Formula, Symmetry, Case, Theory, Remark, Result, measured
Ta2Be, I4/mcm, -, DFT-PBE, doubtful: it includes the strain energy of another functional's geometry, E_f -0.15 eV/atom, -
AlBP2, P-6m2, -, PBE+D3(BJ), -, V/N 19.9 Å^3/atom, -
LiNbO2, P63/mmc, -1.2% uniaxial deformation along [0001], GLLB-SC, -, hole conductivity effective mass (directional harmonic mean) 0.719 mₑ, -
rhombohedral Sb, R-3m, +4.5% shear strain between [0001] and [1-100], DFT (LDA), without LO-TO splitting, highest phonon wavenumber at q = 0 (without LO–TO splitting) 140 cm⁻¹, "Sb (R-3m): highest zone-centre phonon = 150 cm⁻¹ (at room temperature, by Raman spectroscopy, on crystalline antimony of 99.999% purity)"
SnTiSe4, P-3m1, -, r2SCAN+D3(BJ), -, V/N 24.2 Å^3/atom, -
Ba2SnTiO6, P4/mmm, (110) in-plane biaxial strain of +0.5%, DFT-PBE, doubtful, hole conductivity effective mass (directional harmonic mean) 1.299 mₑ, -
Cu2CoF6, P-3m1, -, PBE+U, -, cell length a 9.240 angstrom; c-axis length 4.444 angstrom, -
MnSnCl6, R3, -, MACE-MPA-0 (machine-learned potential), doubtful: it includes the strain energy of another functional's geometry, E_f -1.13 eV/atom, -
LuCo3B2, P6/mmm, -, DFT (r2SCAN), -, DOS within ~0.2 eV of E_F 0.501 states/eV per atom, -
Fe6PtCo, P4/mmm, (110) in-plane biaxial strain of -1.5%, DFT-PBE, -, total magnetic moment per atom 2.30 μB/atom, -
SrCo3O4, Pm-3m, -, DFT-PBE, -, Voigt-Reuss-Hill Poisson ratio ν_VRH 0.409; longitudinal wave speed c_L in a polycrystal 5.484 km/s; S-wave velocity of the polycrystalline material 2.147 km/s; θ_D from the mean sound velocity 318.5 K, -
Ta4WC5, R-3m, -1.5% biaxial strain in the (0001) plane, DFT (r2SCAN), -, V/N 10.8 Å^3/atom, -
Zn6Sb3As, R-3m, -, r2SCAN+D4, -, computed E_g 0.00 eV, -
KLiTa2O6, Cmmm, -, DFT-PBEsol, doubtful, hole conductivity effective mass (directional harmonic mean) 1.530 mₑ, -
Hf3ZrCN3, R3m, -0.5% uniaxial deformation along [0001], DFT-PBEsol, -, DOS within ~0.2 eV of E_F 0.290 states/eV per atom, -
ZrNbCN, P4/mmm, -0.5% uniaxial strain along [001], vdW-DF-cx, -, lowest ω_opt(Γ) (< 0 if imaginary) 205.1 cm⁻¹, -
MoS2, -, free-standing 2D crystal, HSE06@PBE, "doubtful: the step to a band edge, which was taken from another method's bands, may not hold here", conduction band minimum below the vacuum level 3.65 eV, -
PtPdSi, F-43m, +1.5% uniaxial deformation along [001], PET-MAD-S 1.6 (machine-learned potential), -, strain-induced change in total energy 1.205 meV per atom; uniaxial stress σ (positive in tension) 1.550 GPa, -
NaLiBi2O6, R3, -, DFT-PBE, doubtful, hole conductivity effective mass (directional harmonic mean) 5.162 mₑ, -
YInN2, R-3m, -, SCAN, -, CBM effective mass 0.20 mₑ, -
Sb4S3SeTe2, -, "sheet, +4% uniaxial strain along a shortest lattice vector", hybrid DFT (HSE06), -, computed smallest valence-to-conduction band gap at the same k-point 1.260 eV, -
In2GaAlAs4, Cm, -, DFT-PBEsol, -, D_calc 5.136 g/cc; average nearest-neighbor distance ⟨d_NN⟩ 2.497 angstrom; cell length a 13.76 angstrom; lattice parameter b 4.148 angstrom; c-axis length 7.202 angstrom; conventional unit cell angle β 99.93 °, -
2H-WSSe, P63mc, external pressure of 1 GPa, DFT (LDA), -, computed smallest valence-to-conduction band gap at the same k-point 1.650 eV, "WSSe (alloy, P63/mmc): optical gap = 1.77 eV (1 layer, micro-photoluminescence peak)"
TaNbC2, P-6m2, -, PET-MAD-S 1.6 (machine-learned potential), -, K_0 245 GPa, -